Computed values

compound & symmetry & system & functional & computed band gap [eV] & measured \\
\hline
VWRhPt & Pmmm, no. 47 & sheared by +3% between the [100] and [001] axes & PBEsol+SOC & 0.00 & - \\
Ni5Al3 & Cmmm, no. 65 & +3% (010) biaxial strain & WC & 0.00 & - \\
Ir2CuNiAl4 & C222, no. 21 & - & hybrid DFT (HSE06) & 0.00 & - \\
LiZrRhSi & F-43m, no. 216 & - & MS2 & 1.66 & - \\
In4AlPAs4 & R3m & -3% uniaxial strain along [11-20] & PBEsol0 & 1.45 & - \\
Al3Ga2N4As & R3m, no. 160 & - & hybrid DFT (HSE06) & 0.00 & - \\
CuBC4N4 & P-43m & -2.4% biaxial strain in the (001) plane & PBEsol+DMFT & 5.46 & - \\
ordered Mg0.5Zn0.5O & P-4m2, no. 115 & - & mBJ & 3.82 & Mg0.5Zn0.5O (alloy): band gap = 4.5 eV (film, metastable solid solution) \\
CuGaO2 & Pna21 & - & DFT-PBEsol & 0.17 & optical gap = 1.47 eV (at an unstated temperature, by diffuse reflectance, on a powder) \\
SrFe2S4 & I4/m, no. 87 & - & hybrid DFT (HSE06) & 2.55 & - \\
TaIrRhNi & Pmmm & on the lattice of HfIrRhNi & HSEsol & 0.00 & - \\
B3N2P & I-4m2, no. 119 & - & GFN1-xTB (tight binding) & 3.24 & - \\
LaTaNbRu3 & I4/mmm, no. 139 & - & DFT (LDA) & 0.00 & - \\
antiperovskite Ca3SnO & Pm-3m & - & CAM-B3LYP & 2.56 & - \\
InAl3P3As & Pmm2, no. 25 & -0.75% (001) biaxial strain & HISS & 2.27 & - \\
Cd3SnS3Te & R3m, no. 160 & constrained to the Cd3ZnS3Te lattice & DFT-PBEsol & 0.86 & - \\
GaAlB2As4 & Cm, no. 8 & - & SCAN & 0.86 & - \\
HfSn2S2Se4 & P3m1, no. 156 & - & DFT (r2SCAN) & 0.93 & - \\
Y6InBiO2 & Fm-3m, no. 225 & +1% strain along the [110] axis, no transverse cell relaxation & DFT-PBEsol & 0.00 & - \\
Ag4LaY & F-43m, no. 216 & - & DFT-PBEsol & 0.00 & - \\
CaZnP & C2/m, no. 12 & - & HSE12s & 1.19 & - \\
ordered AlP0.5Sb0.5 & P3m1, no. 156 & uniaxially strained by +1.5% along [11-20] & WC & 0.20 & - \\
HgCuSe2 & P3m1, no. 156 & - & hybrid DFT (HSE06) & 0.00 & - \\
In4GaPAs4 & Imm2, no. 44 & - & BEEF-vdW & 0.00 & - \\
Ca2N2F & C2/c, no. 15 & -1% (001) biaxial strain & r2SCAN-L & 0.00 & - \\
Ag3As11 & Cm & +2% biaxial strain in the (001) plane, other dimensions held & DFT (r2SCAN) & 0.50 & - \\
Rb2LiAlF6 & P-3m1, no. 164 & -1% (11-20) biaxial strain & DFT (r2SCAN) & 8.24 & - \\
Hf6Al3C2N & C2/m & - & HISS & 0.00 & - \\
Al4NP3 & R3m & - & hybrid DFT (HSE06) & 1.20 & - \\
Mg6TiO8 & Fm-3m, no. 225 & - & DSH & 7.73 & - \\
CaZnSn & C2/m, no. 12 & - & DFT (LDA) & 0.00 & - \\
AlNiCu2 & Pmm2 & on the lattice of IrNiCu2 & hybrid DFT (HSE06) & 0.00 & - \\